Calculated properties

At the r2SCANh level, Cd16ZnBe7O24 in Pm shows a calculated energy band gap of 1.91 eV.

At the HSE level, orthorhombic Hg1 Se4 Si1 Sr1 in Ama2, no. 40 shows a calculated energy band gap of 2.36 eV.

According to r2SCAN+rVV10, orthorhombic NbWB$_2$ (niobium tungsten boride) in Amm2, no. 38 has a calculated energy band gap of 0.00 eV.

According to r2SCAN+rVV10, trigonal H4 Mg3 O5 in P$\bar{3}$m1, no. 164 has a calculated energy band gap of 4.75 eV.

According to TASK, monoclinic AgInAl$_4$Se$_8$ (silver indium aluminum selenide) in C2, no. 5 has a calculated energy band gap of 1.73 eV.

At the r²SCAN level, tetragonal SrNiSi$_3$ (strontium nickel silicide) in I4mm, no. 107 shows a calculated energy band gap of 0.00 eV.

At the HSE level, orthorhombic CaHo$_2$ZrN$_4$ (calcium holmium zirconium nitride) in Fmm2, no. 42 (remark: 4f levels left out) shows a calculated energy band gap of 1.79 eV.

At the HSE level, tetragonal TaMo$_2$O$_6$ (tantalum molybdenum oxide) in P4$_2$/mnm, no. 136 shows a calculated energy band gap of 0.92 eV.

According to HSE, Tl2ZrS3 in P21/m has a calculated energy band gap of 1.42 eV.

According to an optimally tuned hybrid with spin-orbit coupling, tetragonal Rb$_2$MgSnTe$_4$ (rubidium magnesium tin telluride) in I$\bar{4}$2m, no. 121 has a calculated energy band gap of 2.04 eV.

At the DD-r2SCANH with spin-orbit coupling level, monoclinic ZnWO$_4$ (zinc tungsten oxide) in P2/c, no. 13 shows a calculated energy band gap of 4.99 eV.

According to HSE, Cu3Mo2O9 in Pnma has a calculated energy band gap of 3.45 eV.

At the HSE level, triclinic Ba7 O32 Sr8 Ta1 in P1, no. 1 shows a calculated energy band gap of 1.46 eV.

According to r2SCAN+U, triclinic Cr8 O48 Rh1 Sc7 Te8 in P$\bar{1}$, no. 2 has a calculated energy band gap of 1.85 eV.

According to HSE, triclinic CuAl$_7$W$_{12}$O$_{48}$ (copper aluminum tungsten oxide) in P1, no. 1 has a calculated energy band gap of 2.46 eV.

According to DD-r2SCANH with spin-orbit coupling, chalcopyrite AgInS$_2$ has a calculated energy band gap of 1.74 eV. In the lab, it shows a band gap of 1.9 eV (chalcopyrite, direct, at unspecified low temperature, electroreflectance).

At the G0W0 with spin-orbit coupling level, monoclinic Ga$_2$O$_3$ shows a calculated energy band gap of 4.85 eV. Measurements on it find a band gap of 4.6 eV (beta, monoclinic, powder, 300 K, diffuse reflectance).

According to HSE, CuCdGaS3 in Cm has a calculated energy band gap of 1.46 eV.

At the HSE level, Cd2SbBr in I-42d shows a calculated energy band gap of 1.21 eV.

At the r²SCAN level, rhombohedral NiRh$_4$Ge$_2$ (nickel rhodium germanide) in R$\bar{3}$m, no. 166 shows a calculated energy band gap of 0.00 eV.

At the HSE level, chalcopyrite CdSiSb$_2$ shows a calculated energy band gap of 0.94 eV.

At the HSE level, monoclinic SrWN$_3$ (strontium tungsten nitride) in P2$_1$/c, no. 14 shows a calculated energy band gap of 2.21 eV.

According to DD-r2SCANH with spin-orbit coupling, triclinic Ag7 Cu1 Ge4 S8 Se4 in P1, no. 1 has a calculated energy band gap of 1.53 eV.

At the r2SCANh level, triclinic Mg16 S8 Se15 Te1 Zn8 in P1, no. 1 shows a calculated energy band gap of 3.63 eV.